Simulation summary

[GGA-PBEsol] monoclinic Mg₂Mn₂S₃Te (space group Pm, monoclinic): largest single-site spin moment (m_max) = 3.691 μB
[r²SCAN] monoclinic Al₂Ca₂Cd₃Ga₂Zn (space group C2, monoclinic), applied [001]–[010] shear of +0.75%: density of electronic states g(E) within roughly 0.2 eV on either side of the Fermi level = 0.318 states/eV per atom, strain energy = 0.102 meV/atom, shear stress σ_s = 0.224 GPa
[r2SCAN+D3(BJ)-ATM+SOC] tetragonal Al₆As₃P₂Sb (space group P4̄m2, tetragonal): ΔH_f = -0.56 eV/atom
[vdW-DF-cx] orthorhombic AlMoN₂Ti₂ (space group Imm2, orthorhombic): ΔH_f = -0.95 eV/atom
[AM05] orthorhombic AlCuMg (space group Imma, orthorhombic): volume per atom = 15.6 Å³ per atom
[PBEsol+DMFT] orthorhombic Cr₅W (space group Cmmm, orthorhombic): maximum PM-phase persistent d-shell moment = 0.242 μB, maximum equal-time d-shell moment = 2.080 μB, QP mass enhancement = 1.308
[rev-vdW-DF2] monoclinic Bi₂S₂Te (space group C2/m, monoclinic), uniaxial strain ε = +1.5% along [100]: calculated lowest direct bandgap = 0.881 eV
[r2SCAN+D4] orthorhombic BCuSSe (space group I2₁2₁2₁, orthorhombic): volume per atom = 15.2 Å³ per atom
[r2SCAN+D3(BJ)] HfVSe4 (space group P2/m): volume per atom = 22.6 Å³ per atom
[GGA-PBEsol] tetragonal Al₄NP₃ (space group P4̄m2, tetragonal) (remark: without LO-TO splitting): maximum zone-center phonon frequency (no LO-TO splitting) = 529 cm^-1
[GGA-PBEsol] hexagonal MoN₆Nb₂Zr₃ (space group P6̄m2, hexagonal): elastic stiffness constant C33 = 571.3 GPa, elastic stiffness constant C44 = 138.5 GPa, Poisson's ratio (Hill) = 0.275, polycrystalline longitudinal elastic wave velocity v_l = 7.971 km s⁻¹, isotropic aggregate V_S = 4.444 km s⁻¹, Debye temperature derived from elastic moduli = 663.8 K
[PET-MAD-S 1.6+D3(BJ) (machine-learned potential)] GaAlO3 (space group R3m), at 1 GPa: direction-averaged lattice contribution to the thermal conductivity at 300 K = 6.403 W m-1 K-1, in-plane (⊥ c) lattice thermal conductivity at 300 K = 5.665 W m-1 K-1, phonon thermal conductivity along the c-axis at 300 K = 7.879 W m-1 K-1, average lattice thermal conductivity of the isotopically pure crystal at 300 K = 6.425 W m-1 K-1
[CHGNet 0.3.0 (machine-learned potential)] Cu4Zn2Si2Se5S3 (space group P1), +4.5% shear strain between [001] and [100]: strain energy = 1.120 meV/atom, shear stress σ_s = 0.363 GPa
[GGA-PBEsol] monoclinic O₄ScV (space group P2/c, monoclinic): m_h* (harmonic average over directions) = 1.331 m0, isotropic shear modulus μ (Hill approximation) = 60.87 GPa, E_VRH = 162.6 GPa, ΔE relative to I41/amd = 42.62 meV/atom, Poisson's ratio (Hill) = 0.336
[r²SCAN] trigonal Mg₅Te₆Zn (space group P3̄1m, trigonal), uniaxial strain ε = -1% along [0001]: volume per atom = 25.8 Å³ per atom
[PET-OMat-S (machine-learned potential)] cubic Ag₃KSe₄Ti (space group P4̄3m, cubic) (remark: without LO-TO splitting): maximum zone-center phonon frequency (no LO-TO splitting) = 309 cm^-1
[r²SCAN] monoclinic AsO₈PSrZr (space group Cm, monoclinic): maximum phonon frequency at Γ (simulation cell) = 1162 cm^-1
[SCAN] cubic Co₂LiSi (space group Fm3̄m, cubic), with the lattice vectors of MnCo₂Si: density of electronic states g(E) within roughly 0.2 eV on either side of the Fermi level = 0.395 states/eV per atom, average Fermi velocity = 5.450 10⁵ m/s, largest single-site spin moment (m_max) = 0.011 μB
[r²SCAN] orthorhombic GeN₂Zn (space group Pna2₁, orthorhombic), uniaxial strain ε = -1% along [100]: calculated electronic band gap = 2.28 eV; vs lab value: GeN2Zn (Pna21): band gap 3.4 eV (vapor-liquid-solid grown, photoluminescence)
[PET-MAD-S 1.6 (machine-learned potential)] rock-salt MgSe (space group Fm3̄m, cubic), uniaxially strained by -2.25% along [111], zero transverse strain: strain energy = 4.425 meV/atom, uniaxial normal stress (compression negative) = -3.083 GPa
[SCAN+rVV10] BaCaZnCd (space group F-43m), on the lattice of BaCaZnIn: density of electronic states g(E) within roughly 0.2 eV on either side of the Fermi level = 0.792 states/eV per atom, average Fermi velocity = 4.389 10⁵ m/s
[r²SCAN] rhombohedral H₆LaRh (space group R3̄m, rhombohedral) (remark: without LO-TO splitting): maximum zone-center phonon frequency (no LO-TO splitting) = 2012 cm^-1
[SG4] MgCd2HgTe4 (space group P-42m): lowest Γ-point phonon frequency excluding acoustic modes (imaginary reported as negative) = 20.35 cm^-1
[MACE-MPA-0 (machine-learned potential)] RhNi2Ag3 (space group P4/mmm), on the lattice of RhNi2Zn3: lowest Γ-point phonon frequency excluding acoustic modes (imaginary reported as negative) = 129.9 cm^-1
[GGA-PBEsol] monoclinic AgCs₂LiO₄Th (space group Cm, monoclinic), with the lattice vectors of Rb₂LiAgThO₄: lowest Γ-point phonon frequency excluding acoustic modes (imaginary reported as negative) = 54.37 cm^-1
[LDA] NaSr2LaS4 (space group P2/m): volume per atom = 24.8 Å³ per atom
[r2SCAN+rVV10] W2VSe4Te2 (space group P3m1): volume per atom = 22.8 Å³ per atom
[rVV10] Na2RuBr6 (space group R-3): volume per atom = 27.5 Å³ per atom
[r2SCAN-L] chalcopyrite CuInS₂ (space group I4̄2d, tetragonal): ΔH_f = -0.62 eV/atom; vs lab value: formation enthalpy -222 kJ/mol (give or take 0.034, from 902 to 1,110 K, by Knudsen-cell mass spectrometry)
[bond-order (force field)] tetragonal ordered CdSe₀.₅Te₀.₅ (space group I4̄2d, tetragonal), under 0.5 GPa pressure: lowest Γ-point phonon frequency excluding acoustic modes (imaginary reported as negative) = 71.88 cm^-1
[HSE] ilmenite-type GeO₃Zn (space group R3̄, rhombohedral), (0001)-plane biaxial strain: +2.4%, cell clamped out of plane: calculated lowest direct bandgap = 4.033 eV
[GGA-PBEsol] hexagonal Al₃PtSi₂Y₃ (space group P6̄2m, hexagonal): volume per atom = 18.9 Å³ per atom